Formula & Symmetry & Case & Functional & Remark & Result & measured \\
\hline
In3GaTe2Se2 & - & sheet, +2% uniaxial strain in its plane, at right angles to a shortest lattice vector & DFT (LDA) & doubtful & electron affinity 4.59 eV & - \\
SnSeTe & - & atomically thin sheet, in-plane ε_xx = ε_yy = +3.6% & PW91 & - & mean in-plane stress, positive in tension 1.723 N/m & - \\
In2GaAlN4 & P3m1 & P3m1 order with 30% unlike pairs & PBE+D3(BJ) & doubtful: it includes the strain energy of another functional's geometry & energy relative to the P3m1 order with 40% unlike pairs -0.244 meV/atom & - \\
InTe & C2/m & - & PET-OMat-S+D3(BJ) (machine-learned potential) & - & volume 30.5 Å³ per atom & InTe (Fm-3m): volume = 29.22 Å³/atom (diffraction) \\
rock-salt GeS & - & - & DFT-r2SCAN & - & lattice constant a 5.387 Å; density 4.447 g/cm³; mean distance to the nearest neighbour 2.694 Å & GeS (amorphous): density = 3.31 g/cm³ (red-brown form, specific gravity) \\
Co3NiSi4 & P2_1 & (100)-plane biaxial strain: +1.5% & DFT-PBE & doubtful: the average over energy may be far from the value at the Fermi level itself, and can even change the other way & density of states within about 0.4 eV of the Fermi level 0.380 states/eV per atom & - \\
InGaAl2O6 & R3 & (10-10)-plane biaxial strain: -1.2% & HSE06@PBE & - & computed band gap 5.09 eV & - \\
Pb2ZrTiO6 & R3m & - & DFT-PBE & - & energy relative to the Pmm2 structure 6.04 meV/atom & - \\